DFT results

At the HSE06 hybrid DFT level, CsGeI6Sb (P312) shows a calculated Eg of 3.05 eV. According to revPBE0, BaO6Pb2Ti (F-43m) has a calculated Eg of 3.99 eV. According to r2SCAN meta-GGA, HfSi3C4 (P-43m) (Imm2 order with 50% unlike pairs) has a calculated Eg of 1.77 eV. At the DD-r²SCANH level, scheelite-type BaMoO4 (I41/a) shows a calculated Eg of 7.04 eV. When BaMoO4 (I41/a) is measured, the optical gap is 4.5 eV (scheelite, powder, ball-milled 5 h at 500 rpm, crystallite size 24 nm, UV-Vis absorption). According to HSE06 hybrid DFT, Al4As3N (Pmm2) has a calculated Eg of 0.00 eV. At the GW (G₀W₀@r²SCAN) level, Cd2Pb3S3Se2 (Imm2) shows a calculated Eg of 1.49 eV. At the HSE06 hybrid DFT level, Bi2Hf6Ni (P-62m) shows a calculated Eg of 0.00 eV. At the HSE06+D3 level, Ca2Cl6Pb (P-31m) (P-31m ordered phase, 33% dissimilar pairs) shows a calculated Eg of 4.58 eV. At the N12-SX level, Pb2S2SeZn (Cmc21) shows a calculated Eg of 1.72 eV. At the DFT (PBEsol) level, Ag10AlCd (C2/m) (under biaxial strain of -1.5% in the (010) plane) shows a calculated Eg of 0.00 eV. At the DFT (PBEsol) level, Ga3Al3Sb2PAs3 (Cm) (+3% uniaxial strain along [100]) shows a calculated Eg of 0.78 eV. According to vdW-DF3-opt2, NbRe2S4Se2 (P3m1) has a calculated Eg of 0.00 eV. According to optB88-vdW, FeGa5U (P4/mmm) has a calculated Eg of 0.00 eV. Experimentally, it has a band gap of 0 eV (a metal, no gap). According to HISS, TaCo3 (Pmmn) has a calculated Eg of 0.00 eV. According to PBEsol+DMFT, AlMoTi2 (P4/mmm) has a calculated Eg of 0.00 eV. According to HSE06 hybrid DFT, MgCd3Zn2Te6 (Cm) has a calculated Eg of 1.81 eV.